Computed values

G0W0@r2SCAN run on Cs2Rb2BaSrTh2O8 in No. 28 finished: computed band gap by G0W0 = 5.38 eV
G0W0@r2SCAN run on CdF2 in P42/mnm finished: computed band gap by G0W0 = 6.52 eV [observed: CdF2 (Fm-3m): band gap 7.8 eV (an indirect gap, at an unstated temperature)]
G0W0@r2SCAN run on PbBiGaHf2Ti3O16 in No. 2 finished: computed band gap by G0W0 = 3.21 eV
G0W0@r2SCAN run on Mg2HfO4 in No. 91 finished: computed band gap by G0W0 = 7.61 eV
G0W0@r2SCAN run on Cs3InI4 in No. 229, against: Si finished: computed band gap by G0W0 = 4.31 eV
G0W0@r2SCAN run on Rb2LiAlAs2 in No. 72 finished: computed band gap by G0W0 = 2.61 eV
G0W0@r2SCAN run on Cd4BeS5 in I-4 finished: computed band gap by G0W0 = 2.96 eV
G0W0@r2SCAN run on Li2TlCa4InO8 in No. 107, against: TiO2 finished: computed band gap by G0W0 = 1.17 eV
G0W0@r2SCAN run on BaSr3Mg8N8 in No. 10 finished: computed band gap by G0W0 = 2.85 eV
G0W0@r2SCAN run on Ba2MgO3 in C2/c finished: computed band gap by G0W0 = 5.76 eV
G0W0@r2SCAN run on Nb2MoO6(SO4)2 in No. 148 finished: computed band gap by G0W0 = 3.26 eV
G0W0@r2SCAN run on CsSi3BP4 in No. 57 finished: computed band gap by G0W0 = 2.30 eV
G0W0@r2SCAN run on GaPHF in P-3m1 finished: computed band gap by G0W0 = 3.59 eV
G0W0@r2SCAN run on strontium metasilicate in No. 63 finished: computed band gap by G0W0 = 7.84 eV
G0W0@r2SCAN run on Cs12HfSiTe2F16 in No. 166 finished: computed band gap by G0W0 = 4.88 eV
G0W0@r2SCAN run on Tl3HgCdTa3O14 in No. 15 finished: computed band gap by G0W0 = 1.93 eV